First-principles data

Crystal & Space group & Case & Method & Remark & Result & lab value \\
\hline
Mn$_{2}$B & I4/mcm, No. 140 & -1.5% uniaxial strain along [100] & BEEF-vdW & - & electronic density of states near the Fermi level (within about 0.2 eV) 0.922 states/eV per atom; total energy per atom referenced to zero strain 2.573 meV per atom; uniaxial stress (tension positive) -6.224 GPa & - \\
SnCs$_{2}$Cl$_{2}$At$_{2}$ & I4/mmm, No. 139 & - & PBEsol & - & bulk elastic modulus 15 GPa & - \\
Ag$_{2}$BrI & - & 2D sheet & PBEsol & - & computed band gap 1.63 eV & - \\
Mn$_{3}$HgSe$_{3}$Te & P3m1, No. 156 & - & HSE06 & not the ground state & computed band gap 0.96 eV & - \\
Sc2MnGeO6 & R3 & - & r2SCAN & - & magnetization M 0.50 μB per atom & - \\
Re$_{2}$Ti$_{2}$S$_{7}$Te & Pm, No. 6 & - & rVV10 & - & electronic density of states near the Fermi level (within about 0.4 eV) 0.333 states/eV per atom; polycrystalline shear modulus in the Voigt-Reuss-Hill approximation 27.92 GPa; Hill-averaged Young's modulus 70.54 GPa; VRH Poisson's ratio 0.263 & - \\
Nb$_{2}$Li$_{2}$SeTe$_{3}$ & P3m1, No. 156 & at 4 GPa & LDA & - & computed smallest direct gap 0.974 eV & - \\
TiSnF$_{6}$ & Fm$\bar{3}$m, No. 225 & - & PBEsol & - & onset of the high-absorption region (α ≥ 10/μm) 4.246 eV; 589 nm reflectivity 7.876 %; index of refraction n for 589 nm light 1.780; k (589 nm) 0.000; index of refraction n for 193 nm light 0.500; k (193 nm) 0.923 & - \\
Ba$_{5}$As$_{3}$ & P6$_{3}$/mcm, No. 193 & +3% biaxial strain in the (0001) plane & r2SCAN & - & electronic density of states near the Fermi level (within about 0.4 eV) 0.417 states/eV per atom; direction-averaged in-plane stress σ$_{ip}$ (positive for tension) 2.031 GPa & - \\
Ru$_{2}$B$_{3}$ & P6$_{3}$/mmc, No. 194 & +3.38% shear strain between [11-20] and [0001] & LDA & - & electronic density of states near the Fermi level (within about 0.2 eV) 0.210 states/eV per atom & - \\
CSe$_{2}$ & P4$_{2}$/mnm, No. 136 & - & optB88-vdW & - & average volume per atom 30.4 A^3/atom & - \\
β-tetrathiafulvalene (C$_{6}$H$_{4}$S$_{4}$) & - & at 2 GPa & LDA & - & computed smallest direct gap 1.336 eV & - \\
TaY$_{3}$O$_{7}$ & Cmcm, No. 63 & -3% biaxial strain in the (010) plane, other dimensions held & r2SCAN & - & hole effective mass m$_{h}$* harmonically averaged over directions 1.819 m0; total energy per atom referenced to zero strain 33.77 meV per atom; direction-averaged in-plane stress σ$_{ip}$ (positive for tension) -14.13 GPa & - \\
CoV$_{3}$N$_{2}$ & P6$_{3}$/mmc, No. 194 & - & PBEsol & - & formation energy from the elements -0.84 eV per atom & - \\
enstatite (MgSiO$_{3}$) & - & +1.5% shear strain between [010] and [001] & PBEsol & - & wavenumber of the lowest-lying optical phonon at the Brillouin zone centre (negative if imaginary) 80.90 cm⁻¹; ⟨ε$_{∞}$⟩ 2.923; mean long-wavelength refractive index 1.710 & unstrained MgSiO3 (Pbca): electronic permittivity 2.76 (along a, 60 K, polarised infrared reflectance); unstrained MgSiO3 (enstatite, Pbca): refractive index 1.659 (at 589 nm, mean index) \\
ZnCd$_{2}$S$_{2}$Se & P3m1, No. 156 & - & Stillinger-Weber (force field) & - & average volume per atom 24.0 A^3/atom & - \\
NbTi2SiC4 & P3m1 & - & HSE06 & - & computed band gap 0.00 eV & - \\
TeO$_{3}$ & P$\bar{4}$2$_{1}$c, No. 114 & - & HSE06+D3(BJ) & - & computed band gap 1.78 eV & TeO3 (VF3-type rhombohedral (phase I, beta-TeO3), R-3c): band gap 3.25 eV (powder) \\
CuPt$_{6}$Co$_{4}$Fe & Pmm2, No. 25 & - & r2SCAN & doubtful: it includes the strain energy of another functional's geometry & formation energy from the elements -0.18 eV per atom & - \\
CoMnGe & P6$_{3}$/mmc, No. 194 & -2.25% uniaxial strain along [11-20], other dimensions held & r2SCAN & doubtful & total energy per atom referenced to zero strain 6.180 meV per atom; uniaxial stress (tension positive) -6.966 GPa & - \\
ZrCs$_{2}$I$_{3}$Cl$_{3}$ & Fmm2, No. 42 & - & r2SCAN+rVV10 & - & computed smallest direct gap 2.328 eV & - \\
K2CaBr4 & I4/mmm & on the lattice of Rb2CaBr4 & DD-PBE0 & - & computed band gap 6.68 eV & - \\
HfNa$_{2}$Cs$_{2}$S$_{4}$ & C222, No. 21 & - & PBEsol & - & formation energy from the elements -1.35 eV per atom & - \\
ZnCsP & P$\bar{6}$m2, No. 187 & -2.4% uniaxial strain along [1-100] & HSE06 & - & unit-cell parameter a 4.062 Å; lattice parameter c 5.837 Å; density 4.494 g cm⁻³; mean distance to the closest neighbouring atom 2.806 Å; distance from cesium to the closest atom in its first coordination shell 3.727 Å; longest Cs bond length in the first coordination shell 4.159 Å & - \\
Au2Pb & Fd-3m & - & PBEsol & - & wavenumber of the lowest-lying optical phonon at the Brillouin zone centre (negative if imaginary) -27.23 cm⁻¹ & - \\
Cd4Te3S & Pm-3m & - & PBEsol & - & average volume per atom 25.4 A^3/atom & - \\
CdZn4O5 & I4/mmm & - & SevenNet-0 (machine-learned potential) & without LO-TO splitting & highest phonon wavenumber at q = 0 (without LO–TO splitting) 495 cm⁻¹ & - \\
Co$_{7}$Ge & Pmm2, No. 25 & - & AM05 & - & magnetization M 1.23 μB per atom & - \\
Al$_{4}$NiCo$_{3}$ & P3m1, No. 156 & - & r2SCAN+rVV10 & - & average volume per atom 12.7 A^3/atom & - \\
Ni2CuIn5 & Imm2 & - & PBEsol & - & average volume per atom 19.3 A^3/atom & - \\
Cu$_{4}$AgNb & F$\bar{4}$3m, No. 216 & - & BLYP & - & electronic density of states near the Fermi level (within about 0.2 eV) 0.636 states/eV per atom & - \\
C2H6Cl5SeTa & Cmc21 & -1% biaxial strain in the (001) plane & r2SCAN+D3(BJ) & - & average volume per atom 17.0 A^3/atom & - \\